First-principles data

Experimentally, PtS2 (P-3m1) has a formation enthalpy of -26.64 kcal/mol, or -0.3851 eV/atom (298 K). According to revPBE+D3, 1T-PtS2 has a formation energy of -0.41 eV/atom. At the rVV10 level, K3GdF6 [P21/c] shows a formation energy of -3.43 eV/atom. In the lab, ThS2 (Pnma) shows a formation enthalpy of -626.3 kJ/mol (298 K). According to revPBE, cotunnite-type ThS2 has a formation energy of -1.92 eV/atom. At the B3LYP level, CsGeB3O7 [Pna21] shows a formation energy of -2.42 eV/atom. Experiment gives ScAg (Pm-3m) a formation enthalpy of -52.5 kJ/mol. At the PET-OMATPES (a learned potential that was trained on r2SCAN), at its own relaxed structure and not DFT's level, B2 ScAg [Pm-3m, No. 221] shows a formation energy of -0.27 eV/atom. Measurements on AgGaS2 (I-42d) find a formation enthalpy of -302.8 kJ/mol (298 K, EMF). At the revTPSS level, chalcopyrite AgGaS2 [I-42d] shows a formation energy of -0.43 eV/atom. When VCl2 (P-3m1) is measured, the formation enthalpy is -110 kcal/mol (CdI2 type, 298 K). At the r²SCAN level, CdI2-type VCl2 [P-3m1, No. 164] shows a formation energy of -1.72 eV/atom. Experiment gives BaO (Fm-3m) a formation enthalpy of -553.5 kJ/mol. According to GGA-PBE, B1 BaO has a formation energy of -2.52 eV/atom. In the lab, PbMoO4 (I41/a) shows a formation enthalpy of -1053.1 kJ/mol, or -1.8191 eV/atom (tetragonal, 298 K). According to GGA-PBEsol, wulfenite (PbMoO4) has a formation energy of -1.84 eV/atom. According to OFR2, galenobismutite (PbBi2S4) has a formation energy of -0.47 eV/atom. Experiment gives SmRh2 (Fd-3m) a formation enthalpy of -196.5 kJ/mol (direct synthesis calorimetry at 1273 K). According to optB86b-vdW, SmRh2 [Fd-3m, No. 227] has a formation energy of -0.70 eV/atom. According to r2SCAN+rVV10, tetragonal CsAuI3 perovskite [I4/mmm] has a formation energy of -0.82 eV/atom. According to r2SCAN, corrected for spin-orbit coupling, RbAg2SbS4 [P3221, No. 154] has a formation energy of -0.50 eV/atom. In the lab, UO2 (Fm-3m) shows a formation enthalpy of -1085 kJ/mol (uraninite, 298.15 K, combustion calorimetry). At the RPBE level, UO2 [Fm-3m, No. 225] shows a formation energy of -3.09 eV/atom. According to SCAN, Tl2Cu2SnS4 [Ibam, No. 72] has a formation energy of -0.38 eV/atom. According to HSE06, perovskite PrScO3 has a formation energy of -3.61 eV/atom. According to vdW-DF3-opt2, B2 LuPd has a formation energy of -0.93 eV/atom. According to optB86b-vdW, Li2In2SiSe6 [Cc] has a formation energy of -0.74 eV/atom. At the HSE06+D3 level, Cs2MgGe3Se8 [P212121, No. 19] shows a formation energy of -0.84 eV/atom. Experiment gives Ca3Al2Si3O12 (Ia-3d) a formation enthalpy of -6640 kJ/mol (grossular, 298.15 K). At the BLYP level, Ca3Al2Si3O12 [Ia-3d, No. 230] shows a formation energy of -3.13 eV/atom. According to r2SCAN+D3, BSb [F-43m, No. 216] has a formation energy of 0.30 eV/atom. Experimentally, Mn2SiO4 (Pnma) has a formation enthalpy of -1730.5 kJ/mol, or -2.5622 eV/atom (298 K). At the GGA-PBE level, Mn2SiO4 [Pnma] shows a formation energy of -1.94 eV/atom. According to r²SCAN, trirutile ZnTa2O6 has a formation energy of -2.79 eV/atom. Experiment gives TaCl5 (C2/m) a formation enthalpy of -859 kJ/mol (monoclinic, 298 K). At the r²SCAN level, TaCl5 [C2/m] shows a formation energy of -1.59 eV/atom. Experimentally, GeTe (R3m) has a formation enthalpy of -33.4 kJ/mol (298 K). At the PBE+D3 level, cubic GeTe shows a formation energy of -0.10 eV/atom. According to r²SCAN, Bi4Si3O12 [I-43d] has a formation energy of -2.18 eV/atom. In the lab, Pd3Pb (Pm-3m) shows a formation enthalpy of -118 kJ/mol, or -0.307 eV per atom (give or take 0.032, by direct synthesis calorimetry). According to r2SCANh, Pd3Pb [Pm-3m, No. 221] has a formation energy of -0.39 eV/atom. Experimentally, ScAu2 (I4/mmm) has a formation enthalpy of -250.2 kJ/mol, or -0.8644 eV/atom (high-temperature direct synthesis calorimetry). At the LAK level, ScAu2 [I4/mmm, No. 139] shows a formation energy of -0.78 eV/atom. Experiment gives TiAl3 (I4/mmm) a formation enthalpy of -142.3 kJ/mol (γ). According to rVV10, D022 TiAl3 [I4/mmm, No. 139] has a formation energy of -0.40 eV/atom. At the r2SCAN+D4 level, o-Fe7C3 [Pnma, No. 62] shows a formation energy of 0.17 eV/atom. Experimentally, TiC (Fm-3m) has a formation enthalpy of -184.1 kJ/mol (NaCl type, 298 K). At the PET-OMATPES (a learned potential that was trained on r2SCAN), at its own relaxed structure and not DFT's level, rock-salt TiC [Fm-3m, No. 225] shows a formation energy of -0.98 eV/atom. At the rev-vdW-DF2 level, Ce3Pd3Bi4 [I-43d, No. 220] shows a formation energy of -0.79 eV/atom.